{"compound": "lithium cerium tetraphosphate", "space_group": "#15", "method": "r2SCAN+U", "mean atomic volume [Å³/atom]": 12.9, "measured": "volume 12.89 Å³/atom (298 K, diffraction)"}
{"compound": "NaCa₂CeO₄", "space_group": "#139", "method": "HSE06", "calculated E_gap [eV]": 2.50}
{"compound": "Ta₂Nb₁₀RhAu₃", "space_group": "#47", "method": "r²SCAN", "absorption cross section per unit volume of a small sphere in water from 400 to 700 nm [μm²/μm³]": 10, "absorption cross section per unit volume of a small sphere in water from 700 to 1350 nm [μm²/μm³]": 3.1}
{"compound": "Rb₃HTe", "space_group": "#221", "method": "r2SCAN+rVV10 shifted to the HSE06 gap", "direct optical absorption onset E_onset at 10 μm⁻¹ [eV]": 3.81, "direct optical absorption coefficient α at λ = 589 nm [per μm]": 0.00, "ideal solar cell efficiency η (thickness L = 0.5 μm, direct absorption) [%]": 1.0}